We ran HSE06@PBE on ordered ZnMo0.5W0.5O4 [I-4] and found that its computed bandgap is 4.5 eV.
When Ge1 O7 Si1 Y2 [Cm] is calculated with DFT-PBEsol, the computed bandgap is 4.5 eV.
We ran DFT-HSE06 on scandium tantalate (ScTaO4) [Cmmm] (-3% biaxial strain in the (100) plane) and found that its computed bandgap is 4.0 eV.
When Co3 Fe4 Ni1 [Im-3m] is calculated with RPBE, the computed bandgap is 0.0 eV.
We ran PBE0@PBE on ordered Ga0.5Al0.5N [R3m] (+2.25% shear strain between [11-20] and [1-100]) and found that its computed bandgap is 4.6 eV.
When thiospinel nickel cobalt sulfide (-3.6% biaxial strain in the (110) plane) is calculated with DFT-PBEsol, the computed bandgap is 0.0 eV. In the lab, unstrained NiCo2S4 (spinel, Fd-3m) shows a band gap of 0 eV (metallic, no gap).
We ran DFT-r2SCAN on copper thiophosphate (Cu3PS4) [Pm] and found that its computed bandgap is 0.0 eV.
We ran GW (G0W0 from PBE) on half-Heusler HfNiSi and found that its computed bandgap is 1.3 eV.
We ran DFT-PBEsol on ordered MgZr0.5Ti0.5O3 [Fm-3m] and found that its computed bandgap is 1.1 eV.
We ran DFT-PBEsol on YScAl2N4 [Cmmm] (at 16 GPa) and found that its computed bandgap is 0.6 eV.
When Be1 Cd2 Te3 [P3m1] is calculated with DFT-PBEsol, the computed bandgap is 1.1 eV.
When K6 Mg1 Te4 [P6_3mc] is calculated with HSE06@PBE, the computed bandgap is 2.6 eV.
When lead bromide iodide (PbIBr) [P4/nmm] is calculated with PW91, the computed bandgap is 1.5 eV.
When I2 K2 Na2 O1 [I4/mmm] (+1.2% biaxial strain in the (001) plane) is calculated with HSE06@PBE, the computed bandgap is 3.0 eV.
We ran DFT-PBE on As1 C1 Na1 Ti2 [P4mm] (-3.6% uniaxial strain along [100]) and found that its computed bandgap is 0.0 eV.
We ran HSE06@PBE on SrH4O3 [Pmc21] (+0.8% biaxial strain in the (100) plane) and found that its computed bandgap is 6.2 eV.
When B1 Be2 F2 K1 O3 [R32] is calculated with HSE06@PBE, the computed bandgap is 8.0 eV. Measurements on it find an optical gap of 8.45 eV (UV absorption edge).
When inverse spinel magnesium orthostannate [Imma] is calculated with rVV10, the computed bandgap is 2.7 eV.
We ran DFT-PBE on Hg1 Nb2 [P6_3/mmc] (on the lattice of MgNb2) and found that its computed bandgap is 0.0 eV.
We ran DFT-r2SCAN on O3 Sc1 Y1 [R3c] (-2.25% uniaxial strain along [0001]) and found that its computed bandgap is 4.9 eV. In experiments on O3 Sc1 Y1 (amorphous), the band gap is 6.0 eV (film).
When Cd2 Zr1 [I4/mmm] (on the lattice of ZrAg2) is calculated with DFT-PBE, the computed bandgap is 0.0 eV.
When cubic BaTiO3 [Pm-3m] is calculated with r2SCAN0, the computed bandgap is 4.2 eV. In the lab, BaTiO3 (Pm-3m) shows a band gap of 3.41 eV (thermal gap from high-temperature equilibrium conductivity (above 600 C), conductivity minimum vs PO2).
We ran HSEsol on lutetium scandate (LuScO3) [P3m1] and found that its computed bandgap is 5.3 eV.
We ran DFT-PBEsol on ordered Mg0.5Zn0.5HfO3 [R3] (at 6 GPa) and found that its computed bandgap is 4.6 eV.
We ran DFT-PBEsol on L12 MnZn3 [Pm-3m] (on the lattice of TiZn3) and found that its computed bandgap is 0.0 eV.
When Mg1 Te3 Zn2 [P3m1] (+1.6% biaxial strain in the (11-20) plane, other dimensions held) is calculated with DFT-r2SCAN, the computed bandgap is 1.7 eV.
We ran HSE06@PBE on ordered Cd0.5Hg0.5S [R3m] (+2.4% biaxial strain in the (0001) plane) and found that its computed bandgap is 0.7 eV.
We ran DFT-r2SCAN on GaAlSe3 [R-3] and found that its computed bandgap is 0.6 eV.
We ran DFT-PBE on a sheet of Sb2TaNbS8 and found that its computed bandgap is 0.0 eV.
We ran mBJ on Al2 As1 Ga1 Sb2 [P3m1] and found that its computed bandgap is 0.3 eV.
When zinc-blende boron nitride (+2% biaxial strain in the (001) plane) is calculated with PBE0, the computed bandgap is 6.1 eV. In experiments on unstrained BN (zincblende, F-43m), the band gap is 6.4 eV (300 K).
When Fe2 O6 Sr1 Ti1 [R32] is calculated with AM05 (remark: not the ground state), the computed bandgap is 0.0 eV.